First-principles data

## C2H6O2S (Cmcm)
LAK results
remark: doubtful: it includes the strain energy of another functional's geometry
formation energy from the elements: -0.56 eV per atom
experiment: formation enthalpy -449.8 kJ/mol (quoted from NIST WebBook)

## Pt5Ru2Al7 (Cmmm, #65)
BEEF-vdW results
formation energy from the elements: -0.90 eV per atom

## HfPtSnS6 (Cm, #8)
r²SCAN+D3(BJ) results
formation energy from the elements: -0.96 eV per atom

## Fe4Pt3Ni (C2/m, #12)
r2SCAN results
formation energy from the elements: -0.29 eV per atom

## CoNi7 (Fm-3m)
SevenNet-0 (machine-learned potential) results
formation energy from the elements: 0.02 eV per atom

## TiWS2Se2 (P-3m1, #164)
rVV10 results
formation energy from the elements: -0.84 eV per atom

## InSnBi (I4mm, #107)
SCAN+rVV10 results
remark: doubtful: it relaxed to a cell whose proportions differ from the given one's by over 8%
formation energy from the elements: 0.13 eV per atom

## Ga2BiSbO8 (Immm)
revTPSS results
remark: doubtful: it includes the strain energy of another functional's geometry
formation energy from the elements: -1.44 eV per atom

## InAl2B2As5 (P1), P1 order with 63% unlike pairs
HSE06 results
formation energy from the elements: -0.20 eV per atom

## CuSbSn (R-3m)
r2SCAN results
remark: doubtful: it includes the strain energy of another functional's geometry
formation energy from the elements: 0.13 eV per atom

## Lu2CuO4 (I4/mmm, #139)
HSE06 results
remark: doubtful: it includes the strain energy of another functional's geometry
formation energy from the elements: -2.68 eV per atom

## CaBiSbB2O7 (R3, #146)
MACE-MPA-0 (machine-learned potential) results
formation energy from the elements: -2.20 eV per atom

## ordered InSb0.5As0.5 (P-6m2, #187)
LDA results
remark: doubtful: it includes the strain energy of another functional's geometry
formation energy from the elements: 0.01 eV per atom

## LiCu4S4 (P-3m1, #164)
PET-OMat-S (machine-learned potential) results
formation energy from the elements: -0.39 eV per atom

## RhCo2Ru2Al5 (P4/mmm, #123)
r2SCAN results
formation energy from the elements: -0.73 eV per atom

## AuScO2 (R-3m, #166)
HSE06 results
formation energy from the elements: -2.33 eV per atom